First-principles data

Crystal; Symmetry; Case; Functional; Result; experiment
rhombohedral Cs3SbS3; R3c, no. 161; -; HSEsol; net spin moment 0.00 μB per atom; -
orthorhombic Lu2BeZrO6; Cmc21, no. 36; -; hybrid DFT (HSE06); average volume per atom 11.3 Å³ per atom; -
Ba2CrVO6; Fm-3m; -; DFT (r2SCAN); "D_calc 6.46 g/cc; E_coh per atom 5.77 eV per atom"; -
RbFeCl3; Amm2; -; r2SCAN+rVV10; maximum on-site magnetic moment 3.52 μ_B; RbFeCl3 (P63/mmc): ordered moment = 2 μB (for Fe, 1.6 K, neutron powder diffraction)
cubic Nb2VRe; Fm-3m, no. 225; -; DFT (r2SCAN); net spin moment 0.12 μB per atom; -
monoclinic Na2Mn(SO4)F2; C2/m, no. 12; -; DFT (r2SCAN); "D_calc 3.07 g/cc; decomposition energy ΔE_d (compound minus competing phases) 33 meV/atom; E_coh per atom 4.36 eV per atom"; -
Na5MgSiAs; Pmmn; -; DFT-PBE; average volume per atom 24.8 Å³ per atom; -
trigonal Rb2Li4UO6; P-3m1, no. 164; -; DFT (r2SCAN); formation energy -2.30 eV per atom; -
tetragonal Sr2Ag3Si5; P-4m2, no. 115; -; DFT-PBE; average volume per atom 20.3 Å³ per atom; -
KHfIO6; P4/nmm; -; DFT (r2SCAN); average volume per atom 13.5 Å³ per atom; -
Y2Te3; Cmcm; no spin; r2SCAN+rVV10; average volume per atom 31.9 Å³ per atom; -
rhombohedral MnS3; R-3, no. 148; -; DFT-PBE; formation energy -0.18 eV per atom; -
hexagonal sodium carbonate (Na2CO3); P-62m, no. 189; -; hybrid DFT (HSE06); theoretical VBM–CBM gap 6.25 eV; -
D019 ZrNi3; P63/mmc; no spin; DFT (r2SCAN); formation energy -0.44 eV per atom; -
orthorhombic KUNbO6; Pbcm, no. 57; -; DFT (r2SCAN); net spin moment 0.00 μB per atom; -
Cu2ScO4; P42/mmc; -; DFT (r2SCAN); net spin moment 0.00 μB per atom; -